Simulation summary

Calculations on tetragonal CuAlTe2 [No. 122] (+3% biaxial strain in the (100) plane) with r2SCAN yield a volume of 28 Å³/atom. Calculations on trigonal NaSrIrH6 [No. 156] with r2SCAN yield a volume of 11 Å³/atom. With rVV10, we obtain for rhombohedral In2S3 [No. 166] (remark: doubtful: it relaxed to a cell whose proportions differ from the given one's by over 8%) a volume of 23 Å³/atom. Measurements on In2S3 (R-3c) find a volume of 21.83 Å³/atom (diffraction). With SCAN, we obtain for tetragonal SrMg2InAl [No. 107] a volume of 27 Å³/atom. Calculations on trigonal Y2O2Se [No. 164] (+3.6% biaxial strain in the (0001) plane) with PET-OMat-S (machine-learned potential) yield a volume of 18 Å³/atom. With PBEsol, we obtain for monoclinic Lu4N2TeSSe [No. 8] a volume of 21 Å³/atom. With HISS, we obtain for tetragonal ScGaCo2 [No. 139] a volume of 13 Å³/atom. Calculations on Cd2GeSiAs2P2 [C2] with r²SCAN+SOC yield a volume of 23 Å³/atom. With PBE0, we obtain for orthorhombic Ga5Sb3Se3 [No. 25] a volume of 28 Å³/atom. With HSE06, we obtain for tetragonal ZrAg2In4 [No. 123] a volume of 22 Å³/atom. Calculations on tetragonal ScAl5N6 [No. 115] with PET-MAD-S 1.6 (machine-learned potential) yield a volume of 11 Å³/atom. With optB88-vdW, we obtain for rhombohedral WRu3Ge4 [No. 146] a volume of 15 Å³/atom. Calculations on MgLa2Hg3 [P4/mmm] with r2SCAN yield a volume of 26 Å³/atom. With LDA, we obtain for orthorhombic Sc2InN3 [No. 71] (at 10 GPa) a volume of 11 Å³/atom. With WC, we obtain for cubic ordered Mg1.75Zn0.25Ge [No. 215] a volume of 21 Å³/atom. Calculations on trigonal RbPbSbCl6 [No. 149] with r2SCAN yield a volume of 36 Å³/atom. Calculations on Li3ClIBr [Cc] with LDA yield a volume of 24 Å³/atom. Calculations on Ta5Sn [Cmmm] with HSE06 yield a volume of 18 Å³/atom. With PET-OMat-S (machine-learned potential), we obtain for tetragonal CaYRh2 [No. 123] a volume of 20 Å³/atom. Calculations on monoclinic W2MoS6 [No. 8] with PET-OMat-S+D3(BJ) (machine-learned potential) yield a volume of 18 Å³/atom. Calculations on orthorhombic Mg4BiSbAs2O12 [No. 38] with PBEsol yield a volume of 13 Å³/atom. Calculations on tetragonal RbCl2 [No. 139] with PBEsol yield a volume of 34 Å³/atom. Calculations on orthorhombic ordered Ga0.75Al0.25N [No. 38] with PET-OMat-S (machine-learned potential) yield a volume of 11 Å³/atom. With vdW-DF2, we obtain for tetragonal Ti3VCN3 [No. 99] a volume of 10 Å³/atom.